Calculated properties

| Crystal | Space group | Functional | Remark | Result | experiment |
|---|---|---|---|---|---|
| L12 triiron aluminide | - | DFT-r2SCAN | - | max. atomic moment 2.58 μB; saturation magnetisation μ_0M_s 1.74 T; magnitude of the spin polarization at the Fermi level 48 %; FM stabilisation energy against the most favourable competing order 136 meV per magnetic atom | Fe3Al (Fm-3m): ordered moment = 1.5 μB (for Fe); Fe3Al (phase not stated): saturation magnetisation = 1.4 T (13 wt% Al) |
| Th2Mn6CoNiP24 | R-3 | DFT-r2SCAN | - | max. atomic moment 1.37 μB; saturation magnetisation μ_0M_s 0.07 T; magnitude of the spin polarization at the Fermi level 98 %; FM stabilisation energy against the most favourable competing order 15 meV per magnetic atom | - |
| WRe2O6 | #136 | DFT-r2SCAN | - | max. atomic moment 0.56 μB; saturation magnetisation μ_0M_s 0.00 T; magnitude of the spin polarization at the Fermi level 0.00 %; FM stabilisation energy against the most favourable competing order -15 meV per magnetic atom | - |
| FeNi8 | #139 | DFT-r2SCAN | - | max. atomic moment 3.11 μB; saturation magnetisation μ_0M_s 1.05 T; magnitude of the spin polarization at the Fermi level 58 %; FM stabilisation energy against the most favourable competing order 57 meV per magnetic atom | - |
| Mn2PtO6 | #58 | r2SCAN+U | - | max. atomic moment 2.54 μB; saturation magnetisation μ_0M_s 0.00 T; FM stabilisation energy against the most favourable competing order -25.3 meV per magnetic atom | - |
| Ti3Ru2O11 | P-1 | DFT-r2SCAN | - | max. atomic moment 1.44 μB; saturation magnetisation μ_0M_s 0.00 T; FM stabilisation energy against the most favourable competing order -83.5 meV per magnetic atom | - |
| Cu3Mn3S8 | #166 | DFT-r2SCAN | - | max. atomic moment 3.21 μB; saturation magnetisation μ_0M_s 0.40 T; magnitude of the spin polarization at the Fermi level 64 %; FM stabilisation energy against the most favourable competing order 38 meV per magnetic atom | - |
| Ni7O8 | #225 | r2SCAN+U | - | max. atomic moment 1.66 μB; saturation magnetisation μ_0M_s 0.00 T; FM stabilisation energy against the most favourable competing order -107 meV per magnetic atom | - |
| HfCo7 | P4/mmm | DFT-r2SCAN | - | max. atomic moment 2.06 μB; saturation magnetisation μ_0M_s 1.29 T; magnitude of the spin polarization at the Fermi level 80 %; FM stabilisation energy against the most favourable competing order 38 meV per magnetic atom | HfCo7 (orthorhombic): saturation magnetisation = 1.08 T |
| CaCuPt2O6 | #12 | r2SCAN+U | - | max. atomic moment 0.68 μB; saturation magnetisation μ_0M_s 0.00 T; FM stabilisation energy against the most favourable competing order -3 meV per magnetic atom | - |
| Co2H | #164 | DFT-r2SCAN | - | max. atomic moment 1.72 μB; saturation magnetisation μ_0M_s 1.69 T; magnitude of the spin polarization at the Fermi level 64 %; FM stabilisation energy against the most favourable competing order 94 meV per magnetic atom | - |
| MgNiMnF6 | #102 | r2SCAN+U | the magnetic order is undecided | max. atomic moment 4.25 μB; saturation magnetisation μ_0M_s 0.00 T; FM stabilisation energy against the most favourable competing order -11 meV per magnetic atom | - |